Stillinger-Weber (force field) gives zinc telluride (P6_422) (remark: doubtful: it relaxed to a cell whose proportions differ from the given one's by over 8%) a bulk modulus K of 65 GPa. In the lab, ZnTe (F-43m) shows a bulk modulus of 51 GPa.
BEEF-vdW predicts that Co2PtNi4 (Imm2) (remark: doubtful: it includes the strain energy of another functional's geometry) has a formation energy of 0.01 eV/atom.